Simulation summary

Compound & Symmetry & System & Theory & Remark & Computed smallest valence-to-conduction band separation at the same k-point [eV] & experiment \\
\hline
CdI2-type TiCl2 & P-3m1 & - & r²SCAN+D3 & - & 0.88 & - \\
RbAg2SbS4 & P3_221 & - & B3LYP & - & 2.12 & - \\
BiCu3S3 & P2_12_12_1 & on the r2SCAN structure & DD-RSH-CAM with spin-orbit coupling & - & 1.78 & BiCu3S3 (P212121): smallest direct gap 1.18 eV (film, 80 K, optical absorption onset) \\
Cs2MgGe3Se8 & P212121 & - & B3LYP & it relaxed far from the starting structure & 2.89 & band gap 2.04 eV (orthorhombic) \\
RbFeMo2O8 & P-3m1 & - & revPBE+D3 & D3 may have made this false & 1.27 & - \\
orthorhombic Cd2SnO4 & - & - & B3LYP & - & 2.23 & - \\
Cs3Bi2I6Cl3 & P-3m1 & on the r2SCAN+rVV10 structure & DD-RSH-CAM with spin-orbit coupling & - & 2.78 & band gap 2.07 eV \\
witherite (BaCO3) & - & - & r²SCANh & - & 5.95 & - \\
omeiite (OsAs2) & Pnnm & - & HSEsol & - & 1.62 & - \\
BaMnO3 & P6_3mc & on the r2SCAN+U structure & LC-ωPBE & - & 9.31 & - \\
Cs2CdGe3Se8 & P2_12_12_1 & - & r²SCANh & - & 2.59 & band gap 2.49 eV (orthorhombic) \\
n = 2 Ruddlesden–Popper Sr3Ti2O7 & - & on the r2SCAN structure & DD-RSH-CAM with spin-orbit coupling & - & 4.94 & - \\
LaVO4 & P2_1/c & - & vdW-DF3-opt2 & - & 3.57 & - \\
hambergite (Be2(BO3)(OH)) & - & - & RPBE & - & 5.91 & - \\
K2CuGa3Se6 & C2/c & on the r2SCAN+rVV10 structure & DD-r²SCANH with spin-orbit coupling & - & 2.80 & - \\
Pb3O4 & P42/mbc & - & HSE06 & - & 2.27 & - \\